rSCAN run on HgZn2SeTe2 [Imm2], +0.5% uniaxial strain along [010] finished: computed minimum direct energy gap = 0.630 eV
r²SCAN0 run on Sc2In2Se5S [Cm] finished: computed minimum direct energy gap = 2.388 eV
HSE06 run on luzonite-type InGa3N4, +2% strain applied along the [110] axis finished: computed minimum direct energy gap = 2.034 eV; vs experimental value: In0.25Ga0.75N (alloy, wurtzite, P63mc): band gap = 2.71 eV (film, spectroscopic ellipsometry)
DD-r²SCANH run on Al2O3 [P6_3/mmc], at a pressure of 8 GPa finished: computed minimum direct energy gap = 8.377 eV; vs experimental value: Al2O3 (α, R-3c) at ambient pressure: band gap = 8.8 eV (300 K)